Q: What does DFT (r2SCAN) give for Ca$_2$PtTl (space group Fm-3m)?
A: The atomic volume is 24.1 Å³ per atom.

Q: What does rev-vdW-DF2 give for K$_2$MgZnSb$_2$ (space group P-4m2)?
A: The atomic volume is 29.9 Å³ per atom.

Q: What does DFT (r2SCAN) give for NiGa5 (space group I4/mcm)?
A: The atomic volume is 15.8 Å³ per atom.

Task: estimate the r2SCAN+U+rVV10 result for FePdCl$_6$ (space group C2).
Answer: atomic volume 23.3 Å³ per atom

Task: estimate the r2SCAN+U+rVV10 result for TlMnCrI$_6$ (space group P-31c).
Answer: atomic volume 35.2 Å³ per atom

Task: estimate the DFT (r2SCAN) result for ε-bismuth oxide.
Answer: atomic volume 18.2 Å³ per atom
When Bi2O3 (Pccn) is measured, the volume is 17.62 Å³/atom (293 K, diffraction).

Q: What does DFT (r2SCAN) give for cubic double perovskite Ba$_2$AgIO$_6$?
A: The atomic volume is 15.2 Å³ per atom.

Task: estimate the DFT (PBE) result for Mg$_3$GaBN$_4$ (space group P2/m).
Answer: atomic volume 12.4 Å³ per atom

Q: What does DFT (r2SCAN) give for CoZr4N4 (space group P3m1)?
A: The atomic volume is 12.5 Å³ per atom.

Task: estimate the DFT (PBE) result for RbAuI$_2$ (space group I-42d).
Answer: atomic volume 64.1 Å³ per atom

Q: What does DFT (PBE) give for Sc5Ni4Sb5 (space group I-4)?
A: The atomic volume is 20.2 Å³ per atom.

Task: estimate the DFT (r2SCAN) result for Li$_{10}$Cu$_2$BN$_5$ (space group P-3m1).
Answer: atomic volume 11.1 Å³ per atom